Simulation summary

Crystal; Symmetry; System; experimental value; Functional; Result
triclinic Mg₂V₂O₇; -; -; volume 12.13 Å³/atom (diffraction); r2SCAN, at 300 K with vibrations; equilibrium volume at 300 K (r2SCAN + phonons) 12.26 Å3/atom
CuMn2O5; C2/c; -; -; Meep, on r2SCAN+U with the gap of HSE06; "wire-grid ER (365 nm) 10.5 dB; TM transmittance of the wire grid at 365 nm 81 %"
Mg2Ge3O8; C2/m; temperature: 300; -; Boltzmann equation in the hybrid HSE06; "direction-averaged lattice thermal conductivity κ_lat at 300 K from the HSE06 phonon BTE 18.74 W m⁻¹ K⁻¹; lattice contribution to the thermal conductivity at 300 K, minimized over direction (Boltzmann equation, HSE06 hybrid functional) 14.09 W m⁻¹ K⁻¹; κ_L anisotropy (max/min) at 300 K from the HSE06 phonon BTE 1.71; average phonon linewidth as a percentage of frequency at 300 K from a BTE calculation at the HSE06 level 1.44 %; wave-like tunneling fraction of κ_L at 300 K from the Boltzmann transport equation with HSE06 2.63 %"
hexagonal Ta₃AlC₂(0001); P6₃/mmc, hexagonal; -; -; r2SCAN+rVV10; surface formation energy 2.86 J/m2
cubic Ba₆HfO₈; Fm-3m, cubic; -; -; PBE0; mean atomic volume 20.7 Å3/atom
TlNi3O6; C2/m; -; -; r2SCAN; incompressibility 117 GPa
cubic BiIrSe; P2₁3, cubic; temperature: 300; -; Boltzmann equation in PET-MAD, on a structure that the potential relaxed and DFT didn't; "off-diagonal share of the lattice thermal conductivity at 300 K in an MLIP-based BTE calculation 0.42 %; relative contribution of four-phonon processes to the scattering of heat-carrying modes at 300 K, from the Boltzmann transport equation with a machine-learned potential 2.4 %; MLIP-BTE mean free path Λ_50 at 50% thermal conductivity accumulation at 300 K 129.3 nm; BTE-calculated a-axis lattice thermal conductivity κ_L at T = 300 K using a machine learning potential (MLP) 14.22 W m⁻¹ K⁻¹; b-axis lattice thermal conductivity at 300 K (machine-learned interatomic potential, phonon BTE) 14.22 W m⁻¹ K⁻¹; lattice contribution to the c-axis thermal conductivity at 300 K from Boltzmann transport theory with a machine learning potential (MLP) 14.22 W m⁻¹ K⁻¹"
tetragonal Rh₂FeSn; I4/mmm, tetragonal; -; -; r2SCAN; "density 10.57 g/cm³; energy above the convex hull of competing phases -22 meV per atom; cohesive energy 5.09 eV per atom; density of states at the Fermi level 0.26 per eV per atom"
orthorhombic Ca₃MgH₂; Cmcm, orthorhombic; -; -; r2SCAN; "density 1.68 g/cm³; energy above the convex hull of competing phases 76 meV per atom; cohesive energy 2.40 eV per atom; density of states at the Fermi level 0.33 per eV per atom"
α-CuAlCl₄(101); -; -; -; r2SCAN+rVV10; surface formation energy 0.20 J/m2
YSbTe; Pnma; -; -; r2SCANh; magnetization M 0.00 Bohr magnetons per atom
tetragonal YNiCuSi₂; I-4m2, tetragonal; -; -; Meep, on r2SCAN; "WGP ER (λ = 365 nm) 28.6 dB; wire-grid transmittance T at λ = 365 nm 65 %"
A15 V3Sb; Pm-3n; -; -; r2SCAN; "modulus of rigidity 86 GPa; E-modulus 225 GPa"
trigonal Lu₃SeS₂; P-3m1, trigonal; -; -; r2SCAN; incompressibility 103 GPa
monoclinic BiScTe₃; P2/m, monoclinic; temperature: 600, bands: hse06, carriers: electrons, doping: 19; -; r2SCAN's bands fitted to HSE06's (with spin-orbit coupling); HSE06+SOC band gap of the bands used 0.65 eV
rhombohedral Gd₆IrO₁₂; R-3, rhombohedral; -; -; HSE06; calculated E_g 2.06 eV